We ran BLYP on D024 TiNi₃ and found that its average volume per atom is 12.3 Å^3/atom. Experimentally, it has a volume of 11.67 Å³/atom (diffraction). When monoclinic manganese phosphorus trisulfide (MnPS₃) (C2/m, no. 12) is calculated with rVV10, the average volume per atom is 20.6 Å^3/atom. We ran vdW-DF-cx on scheelite-type hafnium germanate and found that its average volume per atom is 10.3 Å^3/atom. In experiments on it, the volume is 10.34 Å³/atom (diffraction). We ran RPBE on yttrium iron garnet (YIG) and found that its average volume per atom is 12.3 Å^3/atom. Experiment gives it a volume of 11.85 Å³/atom (diffraction). When orthorhombic chromium hexacarbonyl (CrC₆O₆) (Pnma, no. 62) is calculated with PBE+U, the average volume per atom is 19.8 Å^3/atom. Experiment gives CrC6O6 (Pnma) a volume of 15.90 Å³/atom (diffraction). We ran r2SCAN meta-GGA on SbO2 (Pna21) and found that its average volume per atom is 13.1 Å^3/atom. As measured, SbO2 (Pna21) has a volume of 12.83 Å³/atom (diffraction). When orthorhombic titanium(III) oxychloride (TiOCl) (Pmmn, no. 59) is calculated with BEEF-vdW, the average volume per atom is 18.1 Å^3/atom. As measured, it has a volume of 17.14 Å³/atom (diffraction). We ran vdW-DF2 on CsCl-type TiCo and found that its average volume per atom is 14.0 Å^3/atom.